Calculated properties

TmS in Fm-3m, (100) surface / r²SCAN+rVV10 / surface energy: 0.88 J/m2
NO3Br in P21/m / rev-vdW-DF2 / magnetization M: 0.00 μ_B/atom
O3 Pb1 Ti1 in R3̄, #148 / r²SCANh / ΔHf: -2.54 eV per atom [experiment: O3 Pb1 Ti1 (P4mm): formation enthalpy = -1191 kJ/mol (single crystal, 298 K, Knudsen effusion mass spectrometry with DSC heat capacities)]
Ba4SrFeSb2O12 in Fmm2 / r²SCAN+U / density ρ: 6.33 g/cm3 / E_hull (compound itself excluded from the hull): 32 meV atom⁻¹
W3MoAl4B4 in Imm2 / DFT (r2SCAN) / mean atomic volume: 11.5 Å^3/atom
C1 Hf3 N1 in R3m, #160 / DFT (r2SCAN) / magnetization M: 0.00 μ_B/atom
Rb3Na2Hg9 in Immm / Eliashberg theory (on r²SCAN's linear response, with PBEsol's spin-orbit correction) / λ × mean-squared phonon energy from r2SCAN (SOC correction included, if any): 18 meV² / ω_log (r2SCAN, with any SOC correction): 4.0 meV
Ge1 Pt1 Te1 in P2₁3, #198 / optB86b-vdW / density ρ: 10.46 g/cm3 / E_hull (compound itself excluded from the hull): 17 meV atom⁻¹
In8SbP7 in P3m1 / G0W0 with spin-orbit coupling / calculated E_gap: 1.00 eV
Al2HfO5 in Cmcm / DFT (r2SCAN) / magnetization M: 0.00 μ_B/atom
B4 Rh2 Ru2 Sr1(1 0 0) slab in P4̄, #81 / DFT (r2SCAN) / electron work function: 3.11 eV
Ti3 W1 in P2₁/m, #11 / DFT (r2SCAN) / magnetization M: 0.00 μ_B/atom
BeGa2O4 in Pnma / hybrid DFT (HSE06) / calculated smallest direct band-gap energy Eg,dir: 5.39 eV
O11 Sn4 W1 in P1̄, #2 / DFT (r2SCAN) / bulk modulus B: 167 GPa
Ac1 Bi1 In1 Sb1 in P2₁/m, #11, spin-orbit: if heavy / the bands' velocities (r²SCAN, with PBEsol's spin-orbit correction) / r2SCAN plasma energy including any spin-orbit correction: 3.15 eV
Ca1 In2 Se4 in Cccm, #66 / an optimally tuned hybrid with spin-orbit coupling / calculated E_gap: 2.86 eV